{"formula": "tetragonal K2NiMnO4", "sg": "I-4", "xc": "r2SCAN", "volume [A^3/atom]": 14.5}
{"formula": "tetragonal KNi2Sn2", "sg": "I4/mmm", "xc": "r2SCAN", "volume [A^3/atom]": 22.9}
{"formula": "monoclinic chlorosilane", "sg": "P21/c", "xc": "r²SCAN+D4", "volume [A^3/atom]": 16.3}
{"formula": "tetragonal ZrMn2Ge2", "sg": "I4/mmm", "xc": "r2SCAN", "volume [A^3/atom]": 15.7}
{"formula": "monoclinic RbRuSe2", "sg": "C2/c", "xc": "r2SCAN", "volume [A^3/atom]": 29.6}
{"formula": "anti-Th3P4-type Gd4Sb3", "xc": "r2SCAN", "volume [A^3/atom]": 28.8}
{"formula": "BaSn3", "sg": "I4/mmm", "experiment": "BaSn3 (P63/mmc): volume = 30.93 Å³/atom (120 K, diffraction)", "xc": "r2SCAN", "volume [A^3/atom]": 31.9}
{"formula": "CoSn(BO3)2", "sg": "R-3", "xc": "r²SCAN+U", "volume [A^3/atom]": 9.7}
{"formula": "FeOBr", "sg": "Pmmn", "xc": "r²SCAN+rVV10", "volume [A^3/atom]": 17.8}
{"formula": "hexagonal YScSeS", "sg": "P63mc", "xc": "PBE", "volume [A^3/atom]": 20.8}
{"formula": "K2Cu2SnSe4", "sg": "Ibam", "xc": "PBE", "volume [A^3/atom]": 27.0}
{"formula": "rhombohedral Na2LiBe3As3", "sg": "R3m", "xc": "r²SCAN+rVV10", "volume [A^3/atom]": 18.1}